Task: estimate the SCAN result for MoCsF3 (No. 221) (remark: doubtful).
Answer: density of states within about 0.4 eV of the Fermi level 0.899 states/eV per atom

Task: estimate the PBE+D4 result for Hg2Zn5SeTe6 (No. 44).
Answer: hole mass (harmonic mean over directions) 0.354 m_e

Task: estimate the PBE result for titanium carbide (No. 156).
Answer: volume 13.7 Å³/atom
Experiment gives TiC (Fm-3m) a volume of 10.13 Å³/atom (diffraction).

Task: estimate the r2SCAN result for CrNbO4 (I-4m2) (+3% biaxial strain in the (001) plane, other dimensions held).
Answer: mean distance to the nearest neighbour 1.988 Å, shortest distance from Cr to its first shell of neighbours 2.013 Å and longest distance from Cr to its first shell of neighbours 2.048 Å

Task: estimate the PBE result for V3AlO6 (No. 146) (under uniaxial strain of +2.4% in the [0001] direction).
Answer: net magnetic moment 0.60 μB/atom

Q: What does PET-OMat-S (machine-learned potential) give for InLi2Sb (No. 123) (+2.4% equibiaxial strain in (001)) (remark: doubtful: it relaxed to a cell whose proportions differ from the given one's by over 8%)?
A: The volume is 20.5 Å³/atom.

Q: What does PBEsol give for iron chromium sulfide (No. 227) (ε = +2.4% along [110], all other strain components zero)?
A: The net magnetic moment is 0.29 μB/atom.
As measured, unstrained FeCr2S4 (spinel, Fd-3m) has a saturation moment per atom of 0.227 μB.

Q: What does LDA give for MAX-phase AlTi2N (under biaxial strain of +1% in the (10-10) plane, other dimensions fixed)?
A: The density of states within about 0.2 eV of the Fermi level is 0.469 states/eV per atom.

Q: What does PBE+D3(BJ) give for Sb4Se3S3 (No. 31) (-1.6% equibiaxial strain in (010))?
A: The hole mass (harmonic mean over directions) is 1.107 m_e, the energy relative to the unstrained cell is 3.507 meV/atom and the mean in-plane stress, positive in tension is -1.404 GPa.

Q: What does optB86b-vdW give for copper?
A: The bulk modulus is 149 GPa.
As measured, it has a bulk modulus of 137.3 GPa (fcc, 300 K, resonant ultrasound spectroscopy).

Q: What does PBE give for wurtzite lithium bromide?
A: The lowest optical phonon at the zone centre (negative if imaginary) is 44.38 cm⁻¹.

Task: estimate the PBE result for MnCrS2 (No. 44).
Answer: formation energy -0.50 eV/atom

Q: What does PET-OMAD-S (machine-learned potential) give for TiSi3C4 (No. 156) (under uniaxial strain of -1.5% in the [11-20] direction)?
A: The energy relative to the unstrained cell is 2.684 meV/atom and the uniaxial stress, positive in tension is -5.391 GPa.

Task: estimate the PBE result for Al2Ga2GeO8 (No. 8) (+1.6% equibiaxial strain in (001)).
Answer: volume 11.0 Å³/atom

Q: What does PBE give for Ta2NbHf2C5 (No. 44)?
A: The volume is 11.7 Å³/atom.

Q: What does PET-OMat-S (machine-learned potential) give for ZnMgSSe (No. 25)?
A: The formation energy is -1.03 eV/atom.